First-principles data

Q: What does EAM (force field) give for Ag₃Pd₅ (space group #65) (+1.6% strain applied along the [010] axis)?
A: The cell volume per atom is 15 Å³/atom.

Task: estimate the PBEsol result for dirubidium chromium tetrachloride (Rb₂CrCl₄) (space group #139).
Answer: cell volume per atom 28 Å³/atom
As measured, it has a volume of 29.78 Å³/atom (diffraction).